| crystal | space group | theory | remark | result | measured |
|---|---|---|---|---|---|
| CdMgNa₄ | I422, no. 97 | PET-OMAD-S (machine-learned potential) | - | shear modulus (Hill average) 3.78 GPa; Young's modulus (Hill average) 10.37 GPa; elastic constant C11 15.01 GPa; elastic constant C12 14.36 GPa; elastic constant C13 8.54 GPa; elastic constant C33 32.14 GPa | - |
| Ga₄In₂P₅As | Cm, no. 8 | PET-OMAD-S+D3(BJ) (machine-learned potential) | - | shear modulus (Hill average) 36.49 GPa; Young's modulus (Hill average) 94.34 GPa; Poisson's ratio (Hill average) 0.293; Vickers hardness (empirical estimate) 5.511 GPa; longitudinal speed of sound in a polycrystal 5.128 km/s; transverse speed of sound in a polycrystal 2.777 km/s | - |
| TiMo | Pm3̄m, no. 221 | PET-OMAD-S (machine-learned potential) | - | shear modulus (Hill average) 17.51 GPa; Young's modulus (Hill average) 50.70 GPa; elastic constant C11 211.4 GPa; elastic constant C12 135.7 GPa; elastic constant C44 9.84 GPa; Poisson's ratio (Hill average) 0.448 | - |
| CdI2-type magnesium bromide | P3̄m1, no. 164 | PBE+D3(BJ) | - | shear modulus (Hill average) 11.52 GPa; Young's modulus (Hill average) 28.96 GPa; elastic constant C11 60.92 GPa; elastic constant C12 16.37 GPa; elastic constant C13 6.71 GPa | - |
| Al₂AsP | R3m, no. 160 | PET-OMAD-S (machine-learned potential) | - | shear modulus (Hill average) 38.70 GPa; Young's modulus (Hill average) 99.20 GPa; elastic constant C11 136.1 GPa; elastic constant C12 50.92 GPa; elastic constant C13 41.28 GPa; elastic constant C33 142.4 GPa | - |
| SnGe₉ | R3m, no. 160 | MACE-MPA-0 (machine-learned potential) | - | shear modulus (Hill average) 35.20 GPa; Young's modulus (Hill average) 90.17 GPa; elastic constant C11 120.2 GPa; elastic constant C12 44.60 GPa; elastic constant C13 39.20 GPa; elastic constant C33 131.0 GPa | - |
| NbZrN₂ | Fd3̄m, no. 227 | PET-MAD-S 1.6 (machine-learned potential) | - | shear modulus (Hill average) 102.1 GPa; Young's modulus (Hill average) 266.9 GPa; highest zone-centre vibration of the computed cell 497.4 cm⁻¹; energy relative to the P4/mmm order -22.48 meV/atom; Poisson's ratio (Hill average) 0.307; longitudinal speed of sound in a polycrystal 6.909 km/s | - |
| zinc-blende GaP | F-43m | DFT (LDA) | - | shear modulus (Hill average) 55.82 GPa; Young's modulus (Hill average) 138.7 GPa; elastic constant C11 141.9 GPa; elastic constant C12 63.61 GPa; elastic constant C44 70.83 GPa | shear modulus = 56.5 GPa, Young's modulus = 140 GPa, C11 = 141.2 GPa (cubic ZnS structure), C12 = 62.6 GPa (single crystal, Brillouin scattering), C44 = 71.6 GPa (293 K) |
| Rh₆MoNb | P6̄m2, no. 187 | SevenNet-0 (machine-learned potential) | - | shear modulus (Hill average) 56.27 GPa; Young's modulus (Hill average) 156.8 GPa; elastic constant C11 315.8 GPa; elastic constant C12 204.5 GPa; elastic constant C13 200.4 GPa; elastic constant C33 359.9 GPa | - |
| Nb₃TaN₄ | P3m1, no. 156 | PET-OMAD-S (machine-learned potential) | - | shear modulus (Hill average) 29.24 GPa; Young's modulus (Hill average) 84.29 GPa; elastic constant C11 238.9 GPa; elastic constant C12 209.9 GPa; elastic constant C13 232.6 GPa; elastic constant C33 486.6 GPa | - |
| InGaSb2 | P3m1 | DFT-PBEsol | doubtful | shear modulus (Hill average) 23.54 GPa; Young's modulus (Hill average) 60.33 GPa; elastic constant C11 78.70 GPa; elastic constant C12 31.69 GPa; elastic constant C13 24.11 GPa; elastic constant C33 97.24 GPa | - |
| SiSn | P63mc | PW91 | - | shear modulus (Hill average) 36.25 GPa; Young's modulus (Hill average) 89.37 GPa; energy relative to the P3m1 structure 36.57 meV/atom; Poisson's ratio (Hill average) 0.233; Vickers hardness (empirical estimate) 5.474 GPa; longitudinal speed of sound in a polycrystal 4.917 km/s | - |
| AgYOSe | R3m, no. 160 | SevenNet-0 (machine-learned potential) | - | shear modulus (Hill average) 20.01 GPa; Young's modulus (Hill average) 54.79 GPa; elastic constant C11 115.7 GPa; elastic constant C12 64.62 GPa; elastic constant C13 53.34 GPa; elastic constant C33 75.40 GPa | - |
| MoW | Cmmm, no. 65 | PET-OMat-S (machine-learned potential) | - | shear modulus (Hill average) 129.1 GPa; Young's modulus (Hill average) 334.2 GPa; energy relative to the CsCl type structure 6.44 meV/atom | - |
| rutile-type silica | - | DFT-PBE | - | shear modulus (Hill average) 199.3 GPa; Young's modulus (Hill average) 479.2 GPa; elastic constant C11 385.7 GPa; elastic constant C12 161.7 GPa; elastic constant C13 177.9 GPa | shear modulus = 228 GPa (Brillouin scattering), Young's modulus = 536.2 GPa (single crystal, Hill average of measured single-crystal constants), C11 = 453 GPa (stishovite (rutile structure), 298 K), C12 = 211 GPa (stishovite (rutile structure), 298 K), C13 = 203 GPa (stishovite (rutile structure), 298 K) |
| anatase TiO2 | I41/amd | Buckingham (force field) | - | shear modulus (Hill average) 58.64 GPa; Young's modulus (Hill average) 158.4 GPa; energy relative to the C2/m structure -53.23 meV/atom; Poisson's ratio (Hill average) 0.350; longitudinal speed of sound in a polycrystal 8.080 km/s; transverse speed of sound in a polycrystal 3.878 km/s | TiO2 (phase not stated): Young's modulus = 287 GPa (single crystal), Poisson's ratio = 0.27; TiO2 (rutile, P42/mnm): longitudinal speed of sound = 9.2 km/s (single crystal, 298 K, Hill average from single-crystal constants, Brillouin scattering), transverse speed of sound = 5.138 km/s (single crystal, 298 K, Hill average from single-crystal constants, ultrasonic pulse); TiO2 (tetragonal): shear modulus = 113 GPa (polycrystal, 293 K) |
| Bi₅SbTe₆ | P3m1, no. 156 | GFN1-xTB (tight binding) | - | shear modulus (Hill average) 25.31 GPa; Young's modulus (Hill average) 68.08 GPa; elastic constant C11 107.1 GPa; elastic constant C12 40.51 GPa; elastic constant C13 68.06 GPa; elastic constant C33 96.01 GPa | - |
| beta-mercury | - | PET-MAD-S 1.6 (machine-learned potential) | doubtful: it relaxed to a cell whose proportions differ from the given one's by over 8% | shear modulus (Hill average) 2.57 GPa; Young's modulus (Hill average) 7.40 GPa; elastic constant C11 22.04 GPa; elastic constant C12 19.72 GPa; elastic constant C13 19.59 GPa; elastic constant C33 22.15 GPa | Hg (solid, R-3m): Young's modulus = 27.4 GPa (83 K) |
| zinc-blende ZnS | F-43m | SevenNet-l3i5 (machine-learned potential) | - | shear modulus (Hill average) 29.79 GPa; Young's modulus (Hill average) 78.26 GPa; elastic constant C11 93.61 GPa; elastic constant C12 57.97 GPa; elastic constant C44 42.05 GPa | shear modulus = 31.5 GPa (sphalerite, 298 K, isotropic average), Young's modulus = 75 GPa (zincblende), C11 = 104 GPa (cubic, single crystal), C12 = 64.6 GPa (sphalerite, single crystal, 298 K), C44 = 46.2 GPa (cubic ZnS structure) |
| hcp copper | - | GFN1-xTB (tight binding) | - | shear modulus (Hill average) 18.52 GPa; Young's modulus (Hill average) 51.24 GPa; elastic constant C11 99.51 GPa; elastic constant C12 63.93 GPa; elastic constant C13 55.19 GPa; elastic constant C33 109.2 GPa | Cu (Fm-3m): shear modulus = 48.3 GPa (293 K, 99.9% purity); Cu (phase not stated): Young's modulus = 120 GPa (173 K) |
| BiK₂SbS₄ | C2/m, no. 12 | PET-OMat-S (machine-learned potential) | - | shear modulus (Hill average) 22.89 GPa; Young's modulus (Hill average) 57.32 GPa; Poisson's ratio (Hill average) 0.252; longitudinal speed of sound in a polycrystal 4.106 km/s; transverse speed of sound in a polycrystal 2.363 km/s; elastic Debye temperature 259.8 K | - |
| TlGaAlP3 | Imm2 | MACE-MPA-0 (machine-learned potential) | - | shear modulus (Hill average) 32.86 GPa; Young's modulus (Hill average) 86.77 GPa; Poisson's ratio (Hill average) 0.320; longitudinal speed of sound in a polycrystal 5.106 km/s; transverse speed of sound in a polycrystal 2.626 km/s; elastic Debye temperature 308.4 K | - |
| SrSc2ZrO6 | Pmc21 | MACE-MPA-0 (machine-learned potential) | - | shear modulus (Hill average) 69.81 GPa; Young's modulus (Hill average) 182.3 GPa; Poisson's ratio (Hill average) 0.306; longitudinal speed of sound in a polycrystal 7.200 km/s; transverse speed of sound in a polycrystal 3.809 km/s; elastic Debye temperature 544.9 K | - |
| W₂GeSiO₈ | Pmmm, no. 47 | PET-OMAD-S (machine-learned potential) | - | shear modulus (Hill average) 129.8 GPa; Young's modulus (Hill average) 332.4 GPa; Poisson's ratio (Hill average) 0.281; longitudinal speed of sound in a polycrystal 7.195 km/s; transverse speed of sound in a polycrystal 3.974 km/s; elastic Debye temperature 611.1 K | - |